Computed values

With rev-vdW-DF2, we obtain for Cs3RbSr2Ca2As4 (Fmm2) an average volume per atom of 39.2 Å^3/atom.

With DFT (r2SCAN), we obtain for ScAgIn (Amm2) an average volume per atom of 20.9 Å^3/atom.

With DFT (r2SCAN), we obtain for CaCo2SiSb (I4mm) an average volume per atom of 17.0 Å^3/atom.

With rVV10, we obtain for PtVS<sub>3</sub>Te (P3m1, No. 156) an average volume per atom of 21.4 Å^3/atom.

Calculations on Cu2YGaSe4 (I-42m) with N12 yield an average volume per atom of 23.7 Å^3/atom.

Calculations on LiRbH<sub>2</sub>Cl<sub>4</sub> (I422, No. 97) with rSCAN yield an average volume per atom of 22.2 Å^3/atom.

Experiment gives Ag2CO3 (P21/m) at ambient pressure a volume of 12.57 Å³/atom (diffraction). Calculations on monoclinic silver carbonate (at a pressure of 10 GPa) with DFT (PBEsol) yield an average volume per atom of 10.8 Å^3/atom.

With MACE-MPA-0 (machine-learned potential), we obtain for ordered Mg<sub>0.75</sub>Cd<sub>0.25</sub>O (R-3m, No. 166) an average volume per atom of 10.6 Å^3/atom.

With AM05, we obtain for PdCs<sub>2</sub>Br<sub>3</sub>Cl (Amm2, No. 38) an average volume per atom of 40.9 Å^3/atom.

Calculations on ordered AlSb<sub>0.75</sub>As<sub>0.25</sub> (R-3m, No. 166) with DFT (PBEsol) yield an average volume per atom of 21.7 Å^3/atom.

With mBEEF, we obtain for SnTi<sub>2</sub>N (R-3m, No. 166) an average volume per atom of 14.5 Å^3/atom.

In experiments on Bi2TeSe2 (R-3m), the volume is 29.43 Å³/atom (diffraction). With GFN1-xTB (tight binding), we obtain for Bi2TeSe2 (C2/m) an average volume per atom of 27.1 Å^3/atom.